Simulation summary

With PBE, we obtain for a neutral platinum self-interstitial in Pt in Fm-3m (supercell of 27 atoms) a density of states within about 0.4 eV of the Fermi level of 1.391 states/eV per atom.
Calculations on the (11-20) surface of PdSe in P63/mmc (3.8 Å film) with PET-MAD-S 1.6 (machine-learned potential) yield a surface energy of 0.48 J/m2.
Calculations on an aluminum atom occupying a cadmium lattice site in Ti2CdPb in Pmmm (1 out of 8) with WC (remark: doubtful: it includes the strain energy of another functional's geometry) yield a substitution energy of -0.46 eV.
Calculations on the (0001) facet of hexagonal Na3Bi in P6_3/mmc (4.8 Å thick film) with r2SCAN yield a mean distance to the nearest neighbour of 3.087 Å and a distance between the film's outermost nuclei of 3.047 Å.
With HSE06@PBE, we obtain for a two-dimensional structure of Y2Te2S a calculated widest gap near the Fermi level of 1.519 eV and a calculated gap between filled and empty levels of 1.519 eV.
With PBEsol, we obtain for a lithium atom occupying a magnesium lattice site in antiperovskite MgCNi3 (x_Li = 25%) a lattice constant a of 3.757 Å, a mean distance from the doped site to its 12 nearest neighbours of 2.597 Å and a change in volume per atom of -1.343 %.
Experiment gives bulk BiSbSe2Te (alloy, R-3m) a band gap of 0.26 eV (5 K, onset of infrared transmittance). Calculations on a sheet of BiSbSe2Te in R3m (3 layers) with r2SCAN+D4 yield a calculated band gap of 0.69 eV.
With r2SCAN, we obtain for the (101) surface of Mn2B in I4/mcm (8.0 Å film) (remark: doubtful) a density of states within about 0.2 eV of the Fermi level of 1.189 states/eV per atom.